Simulation summary

- wurtzite ZnTe (P6$_3$mc): DD-r2SCANH computed smallest direct gap 2.583 eV; vs lab value: ZnTe (P63mc): band gap = 2.3 eV (nanostructure, micro-photoluminescence of single nanowires at room temperature)
- Sc4AlIn3O12 (P-1): SevenNet-0+D3(BJ) (machine-learned potential) (remark: doubtful: the cell and its end members may not have kept one structure) energy of mixing from ScAlO3 and ScInO3 in the Pnma structure 19.01 meV/atom